Computed values

At the r²SCAN level, YbAlB4 in Cmmm shows a mean atomic volume of 9.9 A^3/atom. Experimentally, YbAlB4 (Pbam) has a volume of 9.93 Å³/atom (298 K, diffraction).
According to r2SCAN+U, Cs4Co3O8 in P-4 (remark: the magnetic order is undecided) has a largest atom-resolved magnetic moment of 2.86 μB, a Js of 0.00 T and an energy of the lowest non-ferromagnetic order relative to the ferromagnetic state of -309 meV per magnetic atom.
According to HSE06, Ba6Ho3AlO12 in R-3 (remark: 4f levels left out) has a calculated electronic band gap of 4.89 eV.
At the r2SCAN+rVV10 level, TiNiF6 in R-3 shows a density of 3.86 g/cc, a decomposition energy (negative if stable) of -47 meV atom⁻¹ and an atomization energy per atom of 5.07 eV per atom.
According to PBEsol, Be3BaO4 in P-62c has an isochoric thermal pressure coefficient γV at 300 K calculated with PBEsol of 2.82 MPa/K.
At the r2SCAN+U level, FePrO3 perovskite (remark: 4f moments left out) shows a net magnetic moment μ of 0.00 μB/atom.
At the r2SCAN+rVV10 level, BaFrCl3 in I4/mcm shows a mean atomic volume of 39.6 A^3/atom.
At the PBE level, IrNpSi in Pnma shows a ΔEf of -0.61 eV per atom.
At the r²SCAN level, Mn3CuLiSe4 in Pccm shows a mean atomic volume of 22.7 A^3/atom.
According to HSE06, rutile germanium dioxide has a mean atomic volume of 9.3 A^3/atom. In the lab, it shows a volume of 9.26 Å³/atom (diffraction).
According to r²SCAN, Ag4Lu4O9 in Cm has a ΔEf of -2.29 eV per atom.
According to HSE06, SbB3O6 in C2 has a calculated electronic band gap of 5.28 eV.